Calculated properties

Crystal & Symmetry & Case & Theory & Result & measured \\
\hline
C$_{12}$H$_{12}$N$_{2}$Te$_{2}$ & P$\bar{1}$, triclinic & - & r2SCAN0 & theoretical lowest direct band-gap energy E$_{dir}$ 2.998 eV & - \\
B$_{2}$S$_{2}$O$_{9}$ & C2, monoclinic & +0.5% equibiaxial strain in (001) & r2SCAN+D3(BJ) & theoretical lowest direct band-gap energy E$_{dir}$ 7.987 eV & - \\
In$_{6}$S$_{7}$ & P2$_{1}$/m, monoclinic & - & HSE06 hybrid DFT & theoretical lowest direct band-gap energy E$_{dir}$ 0.827 eV & band gap = 0.75 eV (intrinsic dark conductivity) \\
BaNb$_{2}$O$_{6}$ & Pbcn, orthorhombic & - & HSE06 hybrid DFT & theoretical lowest direct band-gap energy E$_{dir}$ 5.122 eV & BaNb2O6 (C2221): band gap = 3.77 eV (powder, diffuse reflectance) \\
C$_{3}$H$_{6}$O & P2$_{1}$/c, monoclinic & 3 GPa & HSE06+D3(BJ) & theoretical lowest direct band-gap energy E$_{dir}$ 5.230 eV; hole effective mass m$_{h}$* harmonically averaged over directions 4.376 m_0 & - \\
C$_{5}$H$_{9}$NO$_{6}$S & P$\bar{1}$, triclinic & +1.5% axial strain in the [001] direction & DD-r2SCANH & theoretical lowest direct band-gap energy E$_{dir}$ 6.974 eV & - \\
ZrSn$_{2}$S$_{4}$Se$_{2}$ & Cm, monoclinic & +2.4% axial strain in the [010] direction & CAM-B3LYP & theoretical lowest direct band-gap energy E$_{dir}$ 4.326 eV & - \\
In$_{3}$Al$_{2}$As$_{2}$Sb$_{3}$ & Cm, monoclinic & -1% equibiaxial strain in (001) & AK13 & theoretical lowest direct band-gap energy E$_{dir}$ 0.972 eV & - \\
Sr$_{10}$N$_{4}$SeS$_{3}$ & P1, triclinic & - & HSE03 & theoretical lowest direct band-gap energy E$_{dir}$ 1.534 eV; hole effective mass m$_{h}$* harmonically averaged over directions 2.038 m_0 & - \\
Mg10N4SeS3 & P1 & - & GW (G0W0@r2SCAN) & theoretical lowest direct band-gap energy E$_{dir}$ 2.628 eV & - \\
K1 Li4 Rb3 Te4 & I4mm & -1% biaxial strain parallel to (001) & DFT-LDA & theoretical lowest direct band-gap energy E$_{dir}$ 2.420 eV & - \\
Ag$_{2}$SnCl$_{6}$ & R$\bar{3}$, rhombohedral & - & r2SCAN meta-GGA & theoretical lowest direct band-gap energy E$_{dir}$ 2.305 eV & - \\
C$_{6}$H$_{8}$N$_{2}$ & P2$_{1}$/c, monoclinic & 1.5 GPa & HSE06+D3(BJ) & theoretical lowest direct band-gap energy E$_{dir}$ 4.102 eV & - \\
PbS & P6$_{3}$mc, hexagonal & +2% equibiaxial strain in (0001) & optB88-vdW & theoretical lowest direct band-gap energy E$_{dir}$ 0.239 eV & unstrained PbS (rocksalt, Fm-3m): smallest direct gap = 0.41 eV (300 K, direct) \\
Hg$_{2}$Pb$_{3}$SnS$_{6}$ & P3m1, trigonal & - & HSE06 hybrid DFT & theoretical lowest direct band-gap energy E$_{dir}$ 0.816 eV & - \\
Ga$_{4}$Al$_{4}$P$_{5}$As$_{3}$ & Pmm2, orthorhombic & 4 GPa & DFT (PBEsol) & theoretical lowest direct band-gap energy E$_{dir}$ 1.319 eV & - \\